Formula, Space group, Case, Functional, Result, measured
HfZrSnO₆, "P3m1, #156", -, r2SCAN meta-GGA, calculated electronic band gap 3.33 eV, -
WMoSSe₃, "Cm, #8", -, DFT-LDA, E_form -0.78 eV/atom, -
KBaI3, Pnma, -, DFT (PBE), atomic volume 51.1 Å3/atom, -
ordered Si₀.₂₅Ge₀.₇₅, "P4̄m2, #115", +3.6% biaxial strain parallel to (001), Tersoff (force field), atomic volume 22.9 Å3/atom, -
HgZn2Pb, F-43m, -, DFT (PBE), atomic volume 23.2 Å3/atom, -
AuPd₃In₄, "P3m1, #156", -, DFT (PBEsol), lattice constant a 3.182 Å; length of lattice vector c 17.21 Å; mass per unit volume 10.73 g/cc; average distance from each atom to its closest neighbor 2.741 Å, -
Au2AgIn3Sn6, Cm, -, DFT (PBEsol), mean distance d_avg of the 8 nearest atoms from the Ag site 2.992 Å, -
Y₃Sc₅N₈, "Cmm2, #35", -, DFT-LDA, E_form -2.18 eV/atom, -
Ba₃ZrOsO₇, "I4mm, #107", -, DFT (PBEsol), N(E) within ~0.4 eV of E_F 0.289 states/eV per atom; spin polarization around the Fermi energy -0.31 %; maximum atom-resolved spin moment 0.104 μ_B, -
PbCaZr2O6, P4/mmm, -, r2SCAN meta-GGA, calculated electronic band gap 3.28 eV, -
NbFe₃, "Fm3̄m, #225", -, r2SCAN meta-GGA, atomic volume 13.0 Å3/atom, -
LiCrS2, C2/m, +1.6% biaxial strain in the (001) plane, MACE-MPA-0 (machine-learned potential), atomic volume 16.4 Å3/atom, unstrained LiCrS2 (P-3m1): volume 15.57 Å³/atom (diffraction)
Ga₂AlP₃, "P3m1, #156", in the unit cell of In₂AlP₃, r2SCAN+rVV10, calculated electronic band gap 1.31 eV, -
AgMgAuSn, F-43m, at 1.5 GPa, DFT (PBEsol), lattice constant a 6.681 Å; mass per unit volume 9.977 g/cc; average distance from each atom to its closest neighbor 2.893 Å; shortest Sn–neighbor distance in the first coordination shell 2.893 Å; distance from Sn to its farthest first-shell neighbor 2.893 Å; change in cell volume -1.663 %, -
Hf4CP4, I4/mmm, "-3.6% biaxial strain in the (001) plane, other dimensions held", DFT (PBEsol), calculated electronic band gap 0.00 eV, -
ordered TiGe₀.₂₅Si₁.₇₅, "C2, #5", +3% axial strain in the [001] direction, DFT (PBEsol), calculated electronic band gap 0.00 eV, -